GeO8Zr3 (I-42m), V_Zr^{0} (4-fold site), 24-site supercell by revPBE → theoretical largest spacing between adjacent energy levels near the Fermi level 3.294 eV, theoretical occupied-unoccupied gap 0.056 eV
ScAlO3 perovskite (Pnma) by DFT (PBEsol) → a 5.226 Å, unit-cell parameter b 7.209 Å, lattice constant c 4.925 Å, crystallographic density D_x 4.294 g cm⁻³, average nearest-neighbor distance 1.926 Å, minimum interatomic distance 1.885 Å [experimental value: a = 5.232, b = 7.204, c = 4.937 Å (diffraction, on the paper's own axes), density 4.28 g/cm³ (perovskite)]
CdCl2-type NiCl2 (R-3m), Se substituting for Cl, under -2% of biaxial strain in the (0001) plane, 7.14% Se by rev-vdW-DF2 → a 3.380 Å, lattice constant c 17.15 Å, mean dopant–neighbour distance over the 3 closest atoms 2.378 Å, atomic volume change ΔΩ/Ω_0 -0.289 %
Zr6CN5 (P2/m), P substituting for N (site 3 of 3), 1 in 10 by DFT (PBEsol) → substitution energy E_sub 3.09 eV
Hf2O12Pb4SnTi (I4mm) by DFT (r2SCAN) → formation energy -2.48 eV/atom
monoclinic O2Zr (P21/c) by hybrid DFT (HSE06) → theoretical bandgap energy 5.21 eV [experimental value: band gap 5.5 eV]
Sn2GeSi (R3m), (11-20) surface, 8.7 Å film, hydrogen-capped by DFT (PBE) → valence band maximum below the vacuum level 4.57 eV
intermetallic Ba5Al5Pb (P-6m2), Sr_Ba (5-fold site), 1-in-15 replacement by DFT (r2SCAN) → a 6.076 Å, lattice constant c 11.17 Å, mean dopant–neighbour distance over the 5 closest atoms 3.503 Å, atomic volume change ΔΩ/Ω_0 -1.053 %